First-principles data

[DFT-r2SCAN] Rb4Pd3Ni3S8 (#5): volume = 23.7 Å³ per atom
[PET-OMAD-S (machine-learned potential)] ScGaN2 (P4/mmm), on the lattice of ScInN2: shear modulus (Hill average) = 88.94 GPa, Young's modulus (Hill average) = 209.4 GPa, elastic constant C11 = 288.1 GPa, elastic constant C12 = -38.15 GPa, elastic constant C13 = 80.48 GPa, elastic constant C33 = 151.7 GPa
[DFT-PBEsol] Ca2SnSb (#38), (010)-plane biaxial strain: +2.4%, cell clamped out of plane (remark: doubtful): energy relative to the unstrained cell = 9.102 meV/atom
[DFT-PBEsol] shandite-type Ni3Sn2S2: lattice constant a = 5.421 Å, lattice constant c = 13.04 Å, density = 7.172 g/cm³, mean distance to the nearest neighbour = 2.315 Å, shortest distance from S to its first shell of neighbours = 2.164 Å, longest distance from S to its first shell of neighbours = 2.164 Å [measured: a = 5.459, c = 13.169 Å (diffraction), density 6.97 g/cm³ (rhombohedral, calculated from X-ray cell)]
[PET-OMat-S (machine-learned potential)] Li3SbTe4 (#221) (remark: without LO-TO splitting): highest zone-center phonon frequency = 265 cm⁻¹
[rSCAN] ordered IrSi0.25Ge0.75 (#6) (remark: doubtful: it includes the strain energy of another functional's geometry): formation energy = -0.43 eV per atom
[r²SCAN+D3(BJ)] NbWMoS6 (#8), biaxially strained by +3% in the (010) plane: longest distance from Mo to its first shell of neighbours = 2.431 Å, strain normal to the (010) plane = -0.732 %
[WC] ordered Sn0.2Ge0.1Si0.7 (#160), biaxially strained by +3% in the (0001) plane: density of states within about 0.2 eV of the Fermi level = 0.058 states/eV per atom
[rev-vdW-DF2] Sn2Ge2SSe3 (Pm): lattice constant a = 4.476 Å, lattice constant b = 3.980 Å, lattice constant c = 11.15 Å, density = 5.446 g/cm³, mean distance to the nearest neighbour = 2.639 Å, β of the conventional cell = 90.12 °
[DFT-PBE] BaBPF10 (#189), biaxially strained by +0.5% in the (0001) plane: strain normal to the (0001) plane = -0.610 %
[r²SCAN+D3(BJ)] InBBi2 (#160): density of states within about 0.2 eV of the Fermi level = 0.492 states/eV per atom, mean Fermi velocity = 6.669 10⁵ m/s
[DFT-PBE] Y2ScInN4 (Cmme): volume = 13.6 Å³ per atom
[DFT-PBEsol] WAs (#109) (remark: without LO-TO splitting): highest zone-center phonon frequency = 280 cm⁻¹
[DFT-r2SCAN] ordered Cd0.5Hg0.5Br2, two-dimensional structure, uniaxial ΔL/L0 = +1.6% along the in-plane direction orthogonal to a shortest lattice vector: ionization potential = 7.46 eV
[DFT-r2SCAN] HfIr3Rh3As4 (#38): density of states within about 0.4 eV of the Fermi level = 0.474 states/eV per atom
[RPBE] Pb2HfSnO6 (#99): hole mass (harmonic mean over directions) = 0.972 m_e
[rVV10] PbSiBi2 (R3m), at 2 GPa (remark: doubtful): density of states within about 0.2 eV of the Fermi level = 0.611 states/eV per atom, mean Fermi velocity = 8.538 10⁵ m/s
[PET-OMat-S (machine-learned potential)] Mn3Co3Ga2N2 (#47), biaxially strained by -3% in the (100) plane: energy relative to the unstrained cell = 23.20 meV/atom, mean in-plane stress, positive in tension = -12.56 GPa
[DFT-PBE] Zn5Si (#155): formation energy = 0.15 eV per atom
[r²SCAN+rVV10] ScSn3Si4 (#221): density of states within about 0.2 eV of the Fermi level = 0.583 states/eV per atom
[MACE-MPA-0+D3(BJ) (machine-learned potential)] PtS2 (#164), (0001)-plane biaxial strain: +2%, cell clamped out of plane (remark: doubtful: it relaxed to a cell whose proportions differ from the given one's by over 8%): energy relative to the unstrained cell = 11.36 meV/atom, mean in-plane stress, positive in tension = 4.735 GPa
[DFT-PBEsol] W2MoSi6 (#21), biaxially strained by -0.75% in the (001) plane: longest distance from Si to its first shell of neighbours = 2.651 Å, strain normal to the (001) plane = 0.491 %
[DFT-HSE06] Y2CdP2Br2 (#160), biaxially strained by +0.75% in the (0001) plane: theoretical smallest direct gap = 1.271 eV
[DFT (LDA)] Fe3Pt2Mn3 (#115) (remark: not the ground state): net magnetic moment = 1.91 μB per atom
[DFT-PBE] willemite-II Si3N4: volume = 9.8 Å³ per atom [measured: Si3N4 (P63/m): volume 10.39 Å³/atom (200 K, diffraction)]
[optB88-vdW] WMoS4 (P-6m2), +1.5% biaxial strain in the (0001) plane: mean electron effective mass = 0.67 electron masses
[Tersoff (force field)] 6H-SiC (#186), P63mc before relaxation: shear modulus (Hill average) = 190.5 GPa, Young's modulus (Hill average) = 452.4 GPa, elastic constant C11 = 506.4 GPa, elastic constant C12 = 122.2 GPa, elastic constant C13 = 94.45 GPa, elastic constant C33 = 534.4 GPa [measured: shear modulus 194 GPa (6H, ceramic, representative of fully dense polycrystal), Young's modulus 450 GPa (α (6H)), C11 500 GPa (6H, 300 K, ultrasonic resonance), C12 92 GPa (6H, 70 to 300 K), C13 52 GPa (6-layer polytype, single crystal, 300 K), C33 553 GPa (6-layer polytype, single crystal, 300 K)]
[DFT-r2SCAN] VO2 (#26) (remark: not the ground state; doubtful: the cell's symmetry or starting geometry may have kept it from a lower structure): net magnetic moment = 0.00 μB per atom
[DFT-PBE] ordered ZnS0.5Se0.5 (#156), (0001)-plane biaxial strain: +2%, cell clamped out of plane: energy relative to the unstrained cell = 6.961 meV/atom, mean in-plane stress, positive in tension = 2.773 GPa
[PET-OMAD-S (machine-learned potential)] tetragonal BaC2 (I4/mmm): volume = 22.3 Å³ per atom
[WC] cubic SrZrO3 (#221): theoretical smallest direct gap = 3.576 eV
[DFT-PBE] Ru2Co2Cu3Al7 (#99), (001)-plane biaxial strain: +2.4%, cell clamped out of plane (remark: doubtful): energy relative to the unstrained cell = 14.41 meV/atom